Simulation summary

With r2SCAN+D4, we obtain for Cu2InAlTe2Se2 (#1) a cell volume per atom of 25.5 Å³ per atom.
With DFT (LDA), we obtain for In (indium) (#229) a cell volume per atom of 24.9 Å³ per atom. When In (I4/mmm) is measured, the volume is 25.49 Å³/atom (diffraction).
With DFT-PBEsol, we obtain for Ga7P2AsSb4 (#160) a cell volume per atom of 25.2 Å³ per atom.
Calculations on intermetallic HfTiAg2 (#99) with DFT (LDA) yield a cell volume per atom of 17.1 Å³ per atom.
Calculations on GaAl3P2Sb2 (#160) with hybrid DFT (HSE06) yield a cell volume per atom of 24.7 Å³ per atom.
Calculations on OCl2 (#141) with DFT (LDA) yield a cell volume per atom of 17.8 Å³ per atom.
With hybrid DFT (HSE06), we obtain for orthorhombic palladium monosilicide (-3.6% (100) biaxial strain) a cell volume per atom of 14.1 Å³ per atom. Experimentally, unstrained PdSi (Pnma) has a volume of 14.51 Å³/atom (diffraction).
With HSEsol, we obtain for cobalt silver carbide (Co3AgC) (#221) (remark: doubtful) a cell volume per atom of 11.3 Å³ per atom.